compound, symmetry, case, experiment, method, remark, result
AgCu3Zn4, P4/mmm, -1.5% uniaxial strain along [001], -, DFT-LDA, -, average DOS within approximately ±0.2 eV of the Fermi level 0.241 states/eV per atom; E_strained − E_unstrained 0.564 meV per atom; axial stress under uniaxial loading (tensile positive) -0.388 GPa
C56H62Sn2, P-1, -, -, DD-r²SCANH, -, calculated direct band gap 2.633 eV
Na3CrH6, C2/m, under biaxial strain of -1% in the (001) plane, -, r2SCAN meta-GGA, -, E_onset (α = 10 μm⁻¹) 4.277 eV; R(589 nm) 9.777 %; refractive index n (λ = 589 nm) 1.910; optical constant k at λ = 589 nm 0.000; refractive index n (λ = 193 nm) 1.663; optical constant k at λ = 193 nm 0.965
Ti2MnIr2PdAl2, P-4m2, "+2.4% biaxial strain in the (001) plane, other dimensions held", -, r2SCAN meta-GGA, -, mean nearest-neighbour (NN) spacing 2.641 Å; shortest Al–neighbor distance in the first coordination shell 2.649 Å; maximum distance from Al to its first-shell neighbors 3.200 Å
Pb5Ge3O8, Cm, -, -, HSE06 hybrid DFT, -, V/N 18.5 Å^3/atom
Ta2VWN4, P3m1, -3.6% biaxial strain in the (0001) plane, -, r2SCAN meta-GGA, -, ε⊥ (normal to the (0001) plane) 1.627 %
MoSnSSe3, Cm, -, -, rev-vdW-DF2, -, formation energy from the elements -0.38 eV per atom
MgGa, C2/m, +1.6% uniaxial strain along [001], -, BEEF-vdW, -, average DOS within approximately ±0.2 eV of the Fermi level 0.402 states/eV per atom; Fermi velocity averaged over the Fermi surface 10.42 10⁵ m/s
LaPd4Zn, P-6m2, -, -, DFT (PBEsol), -, V/N 17.8 Å^3/atom
ordered La2GeS0.5Se0.5, P2/m, -, -, r2SCAN meta-GGA, -, average DOS within approximately ±0.4 eV of the Fermi level 0.432 states/eV per atom
LiO2Br, P4_2/ncm, under biaxial strain of +2.4% in the (001) plane, -, DD-RSH-CAM, -, calculated band gap Eg 5.16 eV
SrO, Pm-3m, at 5 GPa, SrO (Fm-3m) at ambient pressure: volume = 14.99 Å³/atom (diffraction), r2SCAN meta-GGA, -, V/N 14.4 Å^3/atom
ordered Mg0.25Cd0.25Zn0.5O, R3m, uniaxial strain ∥ [0001]: -2%, -, mBJ, -, calculated direct band gap 2.002 eV
Fe3Co3Ni, I4mm, "+2.4% biaxial strain in the (110) plane, other dimensions held", -, r2SCAN meta-GGA, "doubtful: the average over energy may be far from the value at the Fermi level itself, and can even change the other way", average DOS within approximately ±0.2 eV of the Fermi level 0.680 states/eV per atom
BeZnTe2, Pna21, -, -, r2SCAN meta-GGA, -, V/N 25.5 Å^3/atom
Mg2GeSe4, Fd-3m, under biaxial strain of +0.75% in the (001) plane, -, r2SCAN meta-GGA, -, E_strained − E_unstrained 0.654 meV per atom; mean in-plane stress σ∥ (positive = tensile) 0.625 GPa